DFT results

Cs2SnCl3Br in I4mm was studied in DFT (r2SCAN), where its heat of formation equals -1.77 eV/atom. Within MACE-MPA-0 (machine-learned potential), Ru₃Co in #71 is found to have a heat of formation of 0.37 eV/atom. YScCSe in #186 was studied in PET-OMAD-S (machine-learned potential), where its heat of formation equals -1.21 eV/atom. Within MACE-MPA-0 (machine-learned potential), NpPd₂Ge₂ in #139 is found to have a heat of formation of -0.46 eV/atom. Cr₂Co₃Cu in #123 was studied in DFT-PBEsol, where its heat of formation equals 0.08 eV/atom. Within HSE06+D3(BJ), HfTi2Se6 in C2/m (remark: doubtful: it includes the strain energy of another functional's geometry) is found to have a heat of formation of -1.33 eV/atom. ScIn₂Al₂N₅ in #160 (R3m-ordered, unlike-pair fraction 10%) was studied in PET-OMat-S (machine-learned potential), where its heat of formation equals -0.79 eV/atom. Within DFT-PBEsol, Mg₂Fe₃Al in #166 is found to have a heat of formation of 0.00 eV/atom. Within DFT (r2SCAN), MgHg4STe4 in I-4m2 is found to have a heat of formation of -0.34 eV/atom. Within DFT-PBEsol, MgSb₂O₆ in #113 is found to have a heat of formation of -1.75 eV/atom. Experimentally, MgSb2O6 (bystromite (tetragonal), P42/mnm) has a formation enthalpy of -1743 kJ/mol (powder, 298.15 K, high-temperature oxide melt solution calorimetry). Within optB86b-vdW, Nb₃Ru₄Zn in #166 (remark: doubtful: it includes the strain energy of another functional's geometry) is found to have a heat of formation of -0.26 eV/atom. CoCu4Ag4 in I4/mmm was studied in DFT (r2SCAN) (remark: not the ground state), where its heat of formation equals 0.19 eV/atom.